DFT results

crystal	space group	system	functional	result	experimental value
Rb3InP2	No. 72	in the K3InP2 lattice	sX-LDA	calculated smallest direct gap 1.036 eV	-
delafossite ScCuO2	R-3m	+1.5% biaxial strain in the (11-20) plane	PBEsol+U	calculated smallest direct gap 2.958 eV	unstrained ScCuO2 (3-layer polytype, R-3m): optical gap 3.88 eV (powder, UV-vis absorption spectra)
Ba2MgS2Br2	I4/mmm	+2% biaxial strain in the (100) plane, other dimensions held	r²SCAN+D3(BJ)	calculated smallest direct gap 3.230 eV	-
MgCd2Hg2Se5	I-4m2	-3.6% uniaxial strain along [110], other dimensions held	HSE06	calculated smallest direct gap 0.941 eV; energy relative to the unstrained cell 7.510 meV/atom; uniaxial stress, positive in tension -2.361 GPa	-
KSbS2	C2/c	-0.75% uniaxial strain along [010]	LDA	calculated smallest direct gap 1.526 eV	unstrained KSbS2 (C2/c): band gap 1.67 eV (polycrystal, 300 K, database entry flagged as not calculated)
zinc-blende GaSb	F-43m	+2% biaxial strain in the (001) plane, other dimensions held	M06-SX	calculated smallest direct gap 0.621 eV; energy relative to the unstrained cell 7.835 meV/atom; mean in-plane stress, positive in tension 2.351 GPa	unstrained GaSb (sphalerite, F-43m): band gap 0.72 eV (at Γ)
HgZn3Se4	R3m	on the lattice of HgZn3S4	HSE06	calculated smallest direct gap 1.573 eV	-
Rb2AuAs	Cmcm	on the lattice of Cs2AuAs	RS-DDH	calculated smallest direct gap 1.594 eV	-
sodium niobate	No. 99	-	PBEsol	calculated smallest direct gap 2.568 eV	NaNbO3 (Pbcm): smallest direct gap 4.45 eV (295 K, spectroscopic ellipsometry)
CaSrSTe	No. 160	-	r2SCAN	calculated smallest direct gap 2.690 eV	-
BaBi2S4	Cmcm	-	HSE06	calculated smallest direct gap 1.498 eV	-
Cd3HgTe4	No. 6	-	evGW0@r²SCAN	calculated smallest direct gap 1.046 eV	Cd0.75Hg0.25Te (alloy, F-43m): optical gap 1.15 eV (film, electrodeposited as x = 0.72, annealed at 300 C with Hg loss, optical absorption)
K2AuH5	No. 107	-	HISS	calculated smallest direct gap 2.919 eV	-
Mg3HgS4	No. 215	(110) plane strained biaxially by +2%	DD-r²SCANH+SOC	calculated smallest direct gap 3.469 eV	-
AsAt3	No. 148	external pressure of 6 GPa	HSE06+D3	calculated smallest direct gap 1.691 eV	-
MoN2	P63/mmc	-	PBEsol	calculated smallest direct gap 1.315 eV	-
MgZn5O6	No. 164	+0.5% [0001] uniaxial strain	LDA	calculated smallest direct gap 1.292 eV	-
K2LiGaF6	No. 225	-	rev-vdW-DF2	calculated smallest direct gap 6.131 eV	-
In3AlSbP3	No. 25	-	GW (G0W0 from r²SCAN)	calculated smallest direct gap 1.261 eV	-
Ag2ZnSiS4	No. 31	(001) plane strained biaxially by +1%	B1WC	calculated smallest direct gap 2.429 eV	unstrained Ag2ZnSiS4 (monoclinic, Pc): band gap 3.28 eV (direct)
Ga4AlN5	No. 119	-	HSE06	calculated smallest direct gap 3.412 eV	Al0.2Ga0.8N (alloy, P63mc): optical gap 3.88 eV (film, 298 K, n-type, on sapphire, transmission cut-off near 320 nm, optical transmission)
CZTS	No. 112	-	AM05	calculated smallest direct gap 0.247 eV	-
CdBe4S2Se3	No. 44	-	rVV10	calculated smallest direct gap 2.046 eV	-
Tl2SiSe3	P-1	-2.4% biaxial strain in the (001) plane, other dimensions held	HSE06	calculated smallest direct gap 2.433 eV; energy relative to the unstrained cell 2.938 meV/atom; mean in-plane stress, positive in tension -0.701 GPa	-
germanium monosulfide	No. 156	-	HSE06	calculated smallest direct gap 2.465 eV	GeS (Pnma): smallest direct gap 1.6 eV (single crystal, room-temperature absorption)
Zr2SSe3	No. 2	-	rVV10	calculated smallest direct gap 0.381 eV	-
SnHfSi2O8	No. 10	-	PBE0	calculated smallest direct gap 4.518 eV	-
KTlI2	No. 160	+4.5% [11-20] uniaxial strain	WC	calculated smallest direct gap 2.788 eV	-
Rb2NaRhF6	Fm-3m	-	GLLB-SC	calculated smallest direct gap 3.982 eV	-
GaAl3P4	No. 156	in the GaAl3As4 lattice	HSE06	calculated smallest direct gap 2.303 eV	-
Pb7SnS8	No. 225	-	GW (G0W0 from r²SCAN)	calculated smallest direct gap 0.188 eV	-
Ba3Ca2SnS6	No. 5	in the Ba3Pb2SnS6 lattice	LDA	calculated smallest direct gap 2.138 eV	-